Computed values

DFT-PBEsol gives the (112̄0) surface plane of Hf₂TiCN₂ [P3m1, no. 156] (9.5 Å film) a calculated electronic band gap of 0.00 eV.
MS2 gives a neutral H interstitial in Ge5Si3 [P3m1] (32-atom cell, Ge-rich) (remark: doubtful: it includes the strain energy of another functional's geometry) a formation energy of 1.62 eV.
PET-MAD-S 1.6 (machine-learned potential) gives Au substituting for Cu in ZrCu2Cd [Fm-3m] (1 in 16) a substitutional energy of -0.43 eV.
DFT (r2SCAN) predicts that the point defect N(O) (site 3 of 4) in SrCaIr₃O₈ [R3m, no. 160] (1 in 16) has a density of electronic states g(E) within roughly 0.4 eV on either side of the Fermi level of 0.434 states/eV per atom.
HSEsol predicts that a neutral N vacancy (site 4 of 6) in GaAlB4N6 [Cm] (36-atom cell) has a calculated widest DOS gap near the Fermi level EF of 2.419 eV and a calculated occupied-unoccupied gap of 0.000 eV.
DFT-PBEsol predicts that the point defect Fe(Ti) in TiMoN₂ [P6₃/mmc, no. 194] (1 in 8) has a length of lattice vector a of 2.822 Å, a lattice parameter c of 11.05 Å, a doped-site bond distance d_avg, averaged over the 6 nearest neighbours of 2.131 Å and a relative variation of the volume per atom of -1.103 %.
PW91 gives the (1 0 0) surface plane of ordered Mg₀.₅Zn₀.₅Te [Pmn2₁, no. 31] (8.9 Å film) an IP of 5.60 eV.
PET-MAD-S 1.6 (machine-learned potential) gives Li2MgTl [Fm-3m] a mean atomic volume of 18.7 Å³ per atom. As measured, Li2MgTl (Fm-3m) has a volume of 19.68 Å³/atom (diffraction).
SevenNet-0 (machine-learned potential) predicts that Mg2SiGeO6 [R3] has a formation energy per atom of -2.44 eV/atom.
DFT-PBEsol gives the (0 1 0) surface plane of ZrP₂ [Pnma, no. 62] (3.5 Å film) (remark: doubtful) a density of electronic states g(E) within roughly 0.2 eV on either side of the Fermi level of 0.315 states/eV per atom.
revPBE predicts that the point defect In(Sn) (site 2 of 2) in HgZn₂Sn₃P₆ [P4̄m2, no. 115] (1 in 6) has a calculated occupied-unoccupied gap of 0.000 eV.
DFT-PBEsol predicts that the (0 0 1) surface plane of cubic Na₃PS₄ (10.4 Å film) has a surface energy σ of 0.31 J m-2.
DFT (r2SCAN) gives the neutral point defect V(In) (site 1 of 2) in ScIn₂AlO₆ [R3, no. 146] (40-atom cell) a net spin magnetic moment per cell of 3 μ_B and a max. atomic spin moment ms of 0.507 μ_B.
PBEsol+D3 gives the (0 0 1) surface plane of γ-LiAlO₂ (4.7 Å film) an IP of 6.09 eV.
PET-OMat-S (machine-learned potential) predicts that ordered SrCaSn₀.₇₅Ge₀.₂₅ [Pm, no. 6] has a formation energy per atom of -0.66 eV/atom.
LAK predicts that Al₂Cu [P3̄m1, no. 164] has a density of electronic states g(E) within roughly 0.4 eV on either side of the Fermi level of 0.239 states/eV per atom.